1. CuNiLa2C (space group P4/mmm), on the lattice of La2NiZnC: HSE06 theoretical energy gap 0.00 eV
2. CaPtGeH (space group P4/nmm): MACE-MPA-0 (machine-learned potential) formation enthalpy -0.69 eV atom⁻¹
3. ZnCuAgSr (space group R3m): PET-OMAD-S (machine-learned potential) mean atomic volume 21.8 Å³/atom
4. Gd3AlC (space group Pm-3m): PBEsol density ρ 7.331 g cm⁻³, mean nearest-neighbour (NN) spacing 2.638 Å, lattice parameter a 4.873 Å, mean bond length between the Gd site and its 2 nearest neighbours 2.436 Å
5. Ti4SiCN2 (space group Pmm2), on the lattice of Mo4SiCN2: rMS-RPBEl DOS within ~0.2 eV of EF 0.531 states/eV per atom
6. Ca4AsP11 (space group P1): HSE06 theoretical energy gap 1.83 eV
7. ZnMg3Te4 (space group P-43m): r²SCAN theoretical energy gap 2.41 eV
8. Zn2PdZr3 (space group P4/mmm): WC (remark: doubtful: it includes the strain energy of another functional's geometry) formation enthalpy -0.40 eV atom⁻¹
9. In3Al2P4Sb (space group R3m), +1.5% biaxial strain in the (0001) plane: HSE06 theoretical energy gap 0.31 eV
10. Mg3Cu2In (space group P4/mmm): MACE-MPA-0 (machine-learned potential) bulk modulus B0 49 GPa
11. Al4P3As (space group P-4m2), +0.8% uniaxial strain along [100]: HSE06 theoretical direct gap Eg,dir 2.158 eV
12. Be3ZnSe4 (space group P-43m), at 10 GPa: HSE06 lowest Γ-point phonon frequency excluding acoustic modes (imaginary reported as negative) 100.6 cm^-1
13. AgPtZn2 (space group P4/mmm): r²SCAN density ρ 12.07 g cm⁻³, mean nearest-neighbour (NN) spacing 2.695 Å, lattice parameter a 2.829 Å, c-axis length 7.456 Å, mean bond length between the Zn site and its 13 nearest neighbours 2.823 Å
14. In2AlSe2S2 (space group C2/m): r²SCAN mean atomic volume 22.1 Å³/atom
15. Rb2N3I (space group P4/mbm): HSE06+BSE lowest direct exciton binding energy 2.514 eV, excitation energy of the lowest-lying bright excitonic state 4.280 eV, n_BSE(589 nm) 1.840
16. Zn2PdLaSi (space group Imm2): PBEsol lowest Γ-point phonon frequency excluding acoustic modes (imaginary reported as negative) 57.06 cm^-1
17. CdZnBa4 (space group Cmmm), -1.5% biaxial strain in the (001) plane: PET-OMat-S (machine-learned potential) (remark: without LO-TO splitting) ω_max(Γ) 92 cm^-1
18. hexagonal close-packed Lu, +3% biaxial strain in the (11-20) plane, other dimensions held: HSE06 lowest Γ-point phonon frequency excluding acoustic modes (imaginary reported as negative) 59.77 cm^-1
19. WZrHf2N4 (space group P3m1): r2SCAN+SOC mean atomic volume 11.3 Å³/atom
20. HfAg2SeTe2 (space group Cmc2_1): HSE06 formation enthalpy -0.61 eV atom⁻¹
21. PdSrTe (space group P-6m2): r²SCAN DOS within ~0.2 eV of EF 0.136 states/eV per atom
22. GaInLi2Se4 (space group I-4), at 6 GPa: SevenNet-0+D3(BJ) (machine-learned potential) mean atomic volume 21.5 Å³/atom
23. AuSc2Zn (space group Fm-3m): HSE06 formation enthalpy -0.64 eV atom⁻¹
24. HfMg2S3O (space group Cm): HSE06 theoretical energy gap 3.41 eV
25. Mg5SSeTe3 (space group R3m): PET-MAD-S 1.6 (machine-learned potential) lowest Γ-point phonon frequency excluding acoustic modes (imaginary reported as negative) 29.89 cm^-1
26. BN (space group F-43m), -1% biaxial strain in the (111) plane: r²SCAN lowest Γ-point phonon frequency excluding acoustic modes (imaginary reported as negative) 1042 cm^-1, average κL at 300 K 904.1 W/mK, lattice thermal conductivity perpendicular to the c axis at 300 K 905.9 W/mK, lattice thermal conductivity in the c direction at 300 K 900.6 W/mK, Tr(κL)/3 at 300 K with zero isotopic mass variance 2006 W/mK; vs lab value: unstrained BN (F-43m): thermal conductivity 760 W/(m K) (300 K); unstrained BN (cubic, F-43m): thermal conductivity 6 W/(cm K) (300 K); unstrained BN (zincblende, F-43m): thermal conductivity 7.6 W/(cm K) (298 K)
27. Y2Cs2S3Te (space group P3m1): PBEsol lowest Γ-point phonon frequency excluding acoustic modes (imaginary reported as negative) 39.53 cm^-1, mean high-frequency relative permittivity 5.970, direction-averaged n(0) 2.443, double refraction (ne − no) -0.260
28. ZnZr2Mg (space group P4/mmm): HSE06 theoretical energy gap 0.00 eV
29. HgO (space group R3m): PBEsol lowest Γ-point phonon frequency excluding acoustic modes (imaginary reported as negative) 22.60 cm^-1
30. cubic Laves phase CuBe2: N12 formation enthalpy -0.07 eV atom⁻¹
31. MoMgSe4 (space group P2/c): HSE06 theoretical energy gap 0.00 eV
32. AlIn3As4 (space group P-43m): PET-OMat-S+D3(BJ) (machine-learned potential) mean atomic volume 27.0 Å³/atom